First-principles data

C11H21NO4 in P21 was studied in r2SCAN+rVV10 shifted to the HSE06 gap, where its n(0) equals 1.59, its high-frequency dielectric constant equals 2.52, its refractive index n (λ = 589 nm) equals 1.60, its Δn (long-wavelength limit) equals 0.027, its birefringence at a wavelength of 589 nm equals 0.029 and its reciprocal dispersive power equals 67. Within r2SCAN+rVV10 shifted to the HSE06 gap, CuITe2 in P2_1/c is found to have a n(0) of 3.19, a high-frequency dielectric constant of 10.2, a refractive index n (λ = 589 nm) of 4.11, a Δn (long-wavelength limit) of 0.374, a birefringence at a wavelength of 589 nm of 0.360 and a direct absorption edge (α = 1 μm⁻¹) of 1.63 eV. Within r2SCAN shifted to the HSE06 gap, AtCa2N in P6_3/mmc is found to have a n(0) of 2.38, a high-frequency dielectric constant of 5.68, a refractive index n (λ = 589 nm) of 2.56, a Δn (long-wavelength limit) of 0.062, a birefringence at a wavelength of 589 nm of 0.072 and a direct absorption edge (α = 1 μm⁻¹) of 2.68 eV. BeH4O4Sr in I4_1/acd was studied in r2SCAN shifted to the HSE06 gap, where its n(0) equals 1.55, its high-frequency dielectric constant equals 2.41, its refractive index n (λ = 589 nm) equals 1.56, its Δn (long-wavelength limit) equals 0.017, its birefringence at a wavelength of 589 nm equals 0.016 and its reciprocal dispersive power equals 70. S3SeVY in P-1 was studied in r2SCAN+rVV10 shifted to the HSE06 gap, where its n(0) equals 2.66, its high-frequency dielectric constant equals 7.09, its refractive index n (λ = 589 nm) equals 3.16, its Δn (long-wavelength limit) equals 0.317, its birefringence at a wavelength of 589 nm equals 0.668 and its direct absorption edge (α = 1 μm⁻¹) equals 2.11 eV. GaS in Pnnm was studied in r2SCAN shifted to the HSE06 gap, where its n(0) equals 2.50, its high-frequency dielectric constant equals 6.25, its refractive index n (λ = 589 nm) equals 2.69, its Δn (long-wavelength limit) equals 0.074, its birefringence at a wavelength of 589 nm equals 0.166 and its reciprocal dispersive power equals 9.7. As measured, GaS (P63/mmc) has a refractive index of 2.715 (at 633 nm). As measured, GaS (beta, hexagonal layered, P63/mmc) has an electronic permittivity of 6.54 (single crystal, in the basal plane, 300 K, refractive index dispersion from transmission and reflection). O4PtS in C2/c was studied in r2SCAN shifted to the HSE06 gap, where its n(0) equals 1.86, its high-frequency dielectric constant equals 3.44, its refractive index n (λ = 589 nm) equals 1.90, its Δn (long-wavelength limit) equals 0.102, its birefringence at a wavelength of 589 nm equals 0.117 and its reciprocal dispersive power equals 26. Within r2SCAN+U+rVV10 shifted to the HSE06 gap, Cl12Cs4InMn3 in Im-3m is found to have a n(0) of 1.91, a high-frequency dielectric constant of 3.64, a refractive index n (λ = 589 nm) of 1.95, a direct absorption edge (α = 1 μm⁻¹) of 1.27 eV, a computed absorption onset relative to the band gap of 0.33 eV and a direct absorption edge (α = 10 μm⁻¹) of 3.24 eV. CdC2O4·3H2O in P-1 was studied in r2SCAN+rVV10 shifted to the HSE06 gap, where its n(0) equals 1.59, its high-frequency dielectric constant equals 2.52, its refractive index n (λ = 589 nm) equals 1.60, its Δn (long-wavelength limit) equals 0.037, its birefringence at a wavelength of 589 nm equals 0.038 and its reciprocal dispersive power equals 56. YCuMo2O8 in P1 was studied in r2SCAN shifted to the HSE06 gap, where its n(0) equals 2.47, its high-frequency dielectric constant equals 6.12, its refractive index n (λ = 589 nm) equals 2.95, its Δn (long-wavelength limit) equals 0.522, its birefringence at a wavelength of 589 nm equals 1.002 and its direct absorption edge (α = 1 μm⁻¹) equals 2.00 eV. Within r2SCAN shifted to the HSE06 gap, Cd2F2O3Se in Pnma is found to have a n(0) of 1.76, a high-frequency dielectric constant of 3.08, a refractive index n (λ = 589 nm) of 1.78, a Δn (long-wavelength limit) of 0.092, a birefringence at a wavelength of 589 nm of 0.100 and a reciprocal dispersive power of 38. CaClI in C2/m was studied in r2SCAN+rVV10 shifted to the HSE06 gap, where its n(0) equals 1.81, its high-frequency dielectric constant equals 3.28, its refractive index n (λ = 589 nm) equals 1.85, its Δn (long-wavelength limit) equals 0.025, its birefringence at a wavelength of 589 nm equals 0.028 and its reciprocal dispersive power equals 31. Within r2SCAN shifted to the HSE06 gap, siliceous ferrierite (O2Si) in Immm is found to have a n(0) of 1.37, a high-frequency dielectric constant of 1.88, a refractive index n (λ = 589 nm) of 1.38, a Δn (long-wavelength limit) of 0.001, a birefringence at a wavelength of 589 nm of 0.001 and a reciprocal dispersive power of 86. Experimentally, O2Si (amorphous) has an electronic permittivity of 2.13 (293 K, square of refractive index). Experimentally, O2Si (quartz, P3121) has a refractive index of 1.553 (at 589.3 nm, 293 K) and a size of the birefringence of 0.0091 (single crystal, at 600 nm). AgAsO3 in C2/c was studied in r2SCAN shifted to the HSE06 gap, where its n(0) equals 1.91, its high-frequency dielectric constant equals 3.66, its refractive index n (λ = 589 nm) equals 1.97, its Δn (long-wavelength limit) equals 0.100, its birefringence at a wavelength of 589 nm equals 0.112 and its direct absorption edge (α = 1 μm⁻¹) equals 2.89 eV. Within r2SCAN shifted to the HSE06 gap + spin-orbit coupling, CaCl8Pb2Sr in P2/m is found to have a n(0) of 1.86, a high-frequency dielectric constant of 3.45, a refractive index n (λ = 589 nm) of 1.91, a Δn (long-wavelength limit) of 0.057, a birefringence at a wavelength of 589 nm of 0.063 and a reciprocal dispersive power of 22. B3Be4CsO9 in Pnma was studied in r2SCAN shifted to the HSE06 gap, where its n(0) equals 1.60, its high-frequency dielectric constant equals 2.56, its refractive index n (λ = 589 nm) equals 1.61, its Δn (long-wavelength limit) equals 0.032, its birefringence at a wavelength of 589 nm equals 0.034 and its reciprocal dispersive power equals 83. Within r2SCAN shifted to the HSE06 gap, PtSe in P42/m is found to have a n(0) of 3.85, a high-frequency dielectric constant of 14.8, a refractive index n (λ = 589 nm) of 4.95, a Δn (long-wavelength limit) of 0.110, a birefringence at a wavelength of 589 nm of 0.465 and a direct absorption edge (α = 1 μm⁻¹) of 1.53 eV. Within r2SCAN shifted to the HSE06 gap + spin-orbit coupling, Al2Bi3K3 in Cmcm is found to have a n(0) of 3.27, a high-frequency dielectric constant of 10.7, a refractive index n (λ = 589 nm) of 3.51, a Δn (long-wavelength limit) of 0.843, a birefringence at a wavelength of 589 nm of 0.491 and a direct absorption edge (α = 1 μm⁻¹) of 0.83 eV. Rb2ZnU3S8 in R3m was studied in r2SCAN+rVV10 shifted to the HSE06 gap, where its n(0) equals 2.26, its high-frequency dielectric constant equals 5.13, its refractive index n (λ = 589 nm) equals 2.75, its Δn (long-wavelength limit) equals 0.512, its birefringence at a wavelength of 589 nm equals 1.109 and its direct absorption edge (α = 1 μm⁻¹) equals 2.34 eV. Within r2SCAN+rVV10 shifted to the HSE06 gap, Cl6Na2Pb in R-3 is found to have a n(0) of 1.86, a high-frequency dielectric constant of 3.44, a refractive index n (λ = 589 nm) of 1.95, a Δn (long-wavelength limit) of 0.001, a birefringence at a wavelength of 589 nm of 0.022 and a reciprocal dispersive power of 9.3. Within r2SCAN shifted to the HSE06 gap, LiBeBO3 in P-1 is found to have a n(0) of 1.60, a high-frequency dielectric constant of 2.55, a refractive index n (λ = 589 nm) of 1.61, a Δn (long-wavelength limit) of 0.065, a birefringence at a wavelength of 589 nm of 0.067 and a reciprocal dispersive power of 85. AlCdCl4 in P-1 was studied in r2SCAN+rVV10 shifted to the HSE06 gap, where its n(0) equals 1.81, its high-frequency dielectric constant equals 3.28, its refractive index n (λ = 589 nm) equals 1.86, its Δn (long-wavelength limit) equals 0.097, its birefringence at a wavelength of 589 nm equals 0.134 and its reciprocal dispersive power equals 21. O6SeU in P2_1/c was studied in r2SCAN shifted to the HSE06 gap, where its n(0) equals 1.83, its high-frequency dielectric constant equals 3.33, its refractive index n (λ = 589 nm) equals 1.86, its Δn (long-wavelength limit) equals 0.056, its birefringence at a wavelength of 589 nm equals 0.044 and its reciprocal dispersive power equals 30. Ba3GeO5 in R3m was studied in r2SCAN shifted to the HSE06 gap, where its n(0) equals 1.81, its high-frequency dielectric constant equals 3.27, its refractive index n (λ = 589 nm) equals 1.84, its Δn (long-wavelength limit) equals 0.010, its birefringence at a wavelength of 589 nm equals 0.010 and its reciprocal dispersive power equals 38. In experiments on Ba3GeO5 (tetragonal), the refractive index is 1.9 (at 589 nm, least principal value).